Calculated properties

rhombohedral Bi [R$\bar{3}$m, #166]; GGA-PBE; density 9.426 g/cc; mean distance to the closest neighbouring atom 3.110 angstrom; a-axis length 4.590 angstrom; length of lattice vector c 12.11 angstrom; shortest interatomic distance involving Bi 3.110 angstrom; vs measured: density = 9.8 g/cm³ (A7, 293 K), a = 4.535, c = 11.814 Å (78 K, diffraction)
MnTe [R$\bar{3}$m, #166]; GGA-PBEsol; density 6.679 g/cc; mean distance to the closest neighbouring atom 2.831 angstrom; a-axis length 3.987 angstrom; length of lattice vector c 9.891 angstrom; average nearest-neighbor distance at the 6-coordinate Te site 2.831 angstrom; vs measured: MnTe (hexagonal, P63/mmc): density = 6 g/cm³ (298 K)
MoFeCuZn [P4mm]; GGA-PBEsol; density 9.068 g/cc; mean distance to the closest neighbouring atom 2.563 angstrom; a-axis length 2.595 angstrom; length of lattice vector c 7.636 angstrom; average nearest-neighbor distance at the 14-coordinate Zn site 2.793 angstrom
Au2In [P63/mmc]; GGA-PBEsol; density 15.19 g/cc; mean distance to the closest neighbouring atom 2.777 angstrom; a-axis length 4.740 angstrom; length of lattice vector c 5.716 angstrom; average distance from the Au site to the atoms in its nearest-neighbour shell 3.009 angstrom
Ca$_{2}$AuScO$_{4}$ [P4/mmm, #123]; GGA-PBE; density 5.662 g/cc; mean distance to the closest neighbouring atom 2.231 angstrom; a-axis length 4.218 angstrom; length of lattice vector c 6.366 angstrom; average nearest-neighbor distance at the 4-coordinate Sc site 2.109 angstrom
hcp Zn [P63/mmc]; GGA-PBEsol; density 7.643 g/cc; mean distance to the closest neighbouring atom 2.615 angstrom; a-axis length 2.615 angstrom; length of lattice vector c 4.796 angstrom; average nearest-neighbor distance at the 6-coordinate Zn site 2.615 angstrom; vs measured: density = 7.14 g/cm³ (hexagonal close-packed), a = 2.665, c = 4.946 Å (hexagonal)
Ag$_{2}$MnN$_{2}$ [P$\bar{3}$m1, #164]; GGA-PBEsol; density 8.605 g/cc; mean distance to the closest neighbouring atom 2.164 angstrom; a-axis length 2.876 angstrom; length of lattice vector c 8.047 angstrom; average nearest-neighbor distance at the 3-coordinate Ag site 2.485 angstrom
CdCuW$_{2}$O$_{8}$ [P2, #3]; LDA; density 8.212 g/cc; mean distance to the closest neighbouring atom 1.886 angstrom; a-axis length 4.745 angstrom; cell length b 5.778 angstrom; length of lattice vector c 4.955 angstrom; β angle of the conventional unit cell 91.56 deg
spinel Si$_{3}$N$_{4}$; GGA-PBE; density 3.943 g/cc; mean distance to the closest neighbouring atom 1.817 angstrom; a-axis length 7.790 angstrom; average distance from the Si site to the atoms in its nearest-neighbour shell 1.865 angstrom; vs measured: density = 3.93 g/cm³ (γ, structural data), a = 7.734 Å (γ (cubic spinel), synchrotron radiation)
HfZr$_{2}$Se$_{6}$ [I4/mmm, #139]; GGA-PBE; density 6.474 g/cc; mean distance to the closest neighbouring atom 2.846 angstrom; a-axis length 4.656 angstrom; length of lattice vector c 19.75 angstrom; average nearest-neighbor distance at the 4-coordinate Se site 2.851 angstrom
MgNiSe$_{2}$ [Cm, #8]; GGA-PBE; density 4.443 g/cc; mean distance to the closest neighbouring atom 2.405 angstrom; a-axis length 15.40 angstrom; cell length b 4.071 angstrom; length of lattice vector c 8.937 angstrom; β angle of the conventional unit cell 105.3 deg
SnPd2Te4Se2 [P3m1]; PBE+D3(BJ); density 7.661 g/cc; mean distance to the closest neighbouring atom 2.743 angstrom; a-axis length 4.015 angstrom; length of lattice vector c 15.53 angstrom; average nearest-neighbor distance at the 6-coordinate Sn site 2.976 angstrom
Cu4GeSiO8 [I-4]; GGA-PBEsol; density 4.984 g/cc; mean distance to the closest neighbouring atom 1.771 angstrom; a-axis length 6.995 angstrom; length of lattice vector c 6.577 angstrom; average nearest-neighbor distance at the 4-coordinate Cu site 1.934 angstrom
IrCu$_{2}$ [P$\bar{3}$m1, #164]; GGA-PBE; density 13.51 g/cc; mean distance to the closest neighbouring atom 2.586 angstrom; a-axis length 2.663 angstrom; length of lattice vector c 6.387 angstrom; average nearest-neighbor distance at the 12-coordinate Ir site 2.665 angstrom
ZrReS$_{2}$Se$_{2}$ [P$\bar{6}$m2, #187]; rev-vdW-DF2; density 6.498 g/cc; mean distance to the closest neighbouring atom 2.551 angstrom; a-axis length 3.451 angstrom; length of lattice vector c 12.38 angstrom; average nearest-neighbor distance at the 6-coordinate Zr site 2.660 angstrom
Ni$_{2}$InSn [Fm$\bar{3}$m, #225], +1% biaxial strain parallel to (001); GGA-PBE; density 9.121 g/cc; mean distance to the closest neighbouring atom 2.748 angstrom; minimum first-shell distance around In 2.748 angstrom; longest In–neighbour distance in the first coordination sphere 2.748 angstrom; ε$_{zz}$ (z normal to the (001) plane) -1.311 %